formula & space group & experiment & method & remark & volume [Å³/atom] \\
\hline
Pb$_{3}$Si$_{3}$N$_{8}$ & P-6, hexagonal & - & PBE & - & 14 \\
Na3LiBr3Cl & R3m & - & PET-OMat-S (machine-learned potential) & - & 32 \\
CuAgMg$_{2}$As$_{2}$ & P-4m2, tetragonal & - & SevenNet-0 (machine-learned potential) & - & 18 \\
RuNiCu2Al4 & Cmmm & - & SevenNet-0 (machine-learned potential) & - & 13 \\
hafnium trialuminide (HfAl$_{3}$) & Fmmm, orthorhombic & - & PBEsol & doubtful: it relaxed to a cell whose proportions differ from the given one's by over 8% & 17 \\
ordered Sc$_{0.5}$In$_{0.25}$Ga$_{0.25}$N & Pmm2, orthorhombic & - & r2SCAN & - & 11 \\
ordered ZnTe$_{0.75}$S$_{0.25}$ & P-43m, cubic & - & PBE & - & 27 \\
Ba$_{3}$Rb & P6$_{3}$/mmc, hexagonal & - & PBEsol & - & 64 \\
Ca2Au2Pb & P4/mbm & volume = 24.72 Å³/atom (293 K, diffraction) & LDA & - & 23 \\
Ag$_{4}$Li$_{4}$S$_{3}$O & Imm2, orthorhombic & - & SevenNet-0 (machine-learned potential) & - & 21 \\
NbY$_{2}$LaO$_{7}$ & Cmcm, orthorhombic & - & SevenNet-0+D3(BJ) (machine-learned potential) & - & 14 \\
Al$_{2}$Sc$_{2}$GaInN$_{6}$ & Cm, monoclinic & - & PBEsol & - & 13 \\
ZrHfY$_{2}$O$_{7}$ & Imma, orthorhombic & - & PBE & - & 13 \\
Ta$_{2}$InLiN$_{4}$ & F222, orthorhombic & - & PBE & - & 11 \\
NbTiHfN$_{3}$ & Imm2, orthorhombic & - & PET-OMat-S (machine-learned potential) & - & 11 \\
Hg3Zn3TeSe5 & P31m & - & Stillinger-Weber (force field) & - & 26 \\
Al$_{2}$GaPSbAs & P1, triclinic & - & r2SCAN & - & 24 \\
NbTaCN & P3m1, trigonal & - & PBEsol & - & 11 \\
TiHfCN & R3m & - & PET-MAD-S 1.6 (machine-learned potential) & - & 11 \\
ordered Al$_{0.125}$In$_{0.25}$Ga$_{0.625}$As & Cm, monoclinic & - & PBE & - & 25 \\
Co$_{2}$PdPtGe$_{4}$ & Pm, monoclinic & - & PBE & - & 15 \\
A15 triniobium germanide & Pm-3n, cubic & volume = 17.25 Å³/atom (diffraction) & LDA & - & 16 \\
VTa$_{5}$ & P2/m, monoclinic & - & r2SCAN & - & 17 \\
Ti$_{3}$TaSi$_{4}$ & Fmmm, orthorhombic & - & PW91 & - & 15 \\
In4As3Sb & P3m1 & - & PET-OMat-S+D3(BJ) (machine-learned potential) & - & 30 \\
carborundum (SiC) & P-6m2, hexagonal & SiC (24-layer polytype, R3m): volume = 10.37 Å³/atom (diffraction) & LDA & - & 13 \\
SnGeSi$_{4}$ & P-1, triclinic & - & PBEsol & - & 22 \\
HfW3O8 & P1 & - & PBEsol & - & 10 \\
HfTi4N5 & I4/m & - & PET-OMat-S (machine-learned potential) & - & 10 \\
tetragonal diplatinum silicide & - & volume = 15.49 Å³/atom (diffraction) & PBE & - & 16 \\
A-type gadolinium(III) oxide & - & Gd2O3 (Ia-3): volume = 15.70 Å³/atom (diffraction) & PBEsol & - & 14 \\
Pb$_{3}$Se$_{2}$Te & C2/c, monoclinic & - & PET-OMAD-S (machine-learned potential) & - & 30 \\